[PBE] double perovskite NiO6Sr2Te in C2/m, on the lattice of Sr2ZnTeO6: largest on-site spin moment = 1.571 μ_B
[HSEsol] stannite-type copper manganese tin sulfide: largest on-site spin moment = 4.150 μ_B; vs observed: ordered moment 4.28 μB (single crystal, for Mn, 2 K, single-crystal neutron diffraction)
[PBEsol] rhombohedral MgNiO6Ti2 in R3: largest on-site spin moment = 1.488 μ_B
[r2SCAN] tetragonal F4FeTl2 in P4122: largest on-site spin moment = 3.690 μ_B
[PBEsol+U] tetragonal CrO6W in P4/mmm, -3% biaxial strain in the (001) plane, other dimensions held (remark: doubtful): largest on-site spin moment = 0.366 μ_B
[PBE] cubic CCo2Mo4 in Fd-3m: largest on-site spin moment = 0.360 μ_B
[LDA] orthorhombic CoH3Zr in Cmcm, spins ferromagnetic (remark: doubtful): largest on-site spin moment = 0.000 μ_B
[HSE06] tetragonal O6RuSr2Zr in I4/m, -3% biaxial strain in the (001) plane (remark: doubtful: the run may have ended in a false, metastable or unconverged electronic or spin state): largest on-site spin moment = 1.509 μ_B
[PBE+U] NaPCrO4 in R-3: largest on-site spin moment = 3.790 μ_B
[r2SCAN] Sr4MnOsO8 in Cmmm: largest on-site spin moment = 3.670 μ_B
[PBEsol] tetragonal CoFe2Ni2 in I4mm: largest on-site spin moment = 2.372 μ_B
[r2SCAN] orthorhombic O8Ti3V in Cmmm, started as Cmmm (form 1): largest on-site spin moment = 0.940 μ_B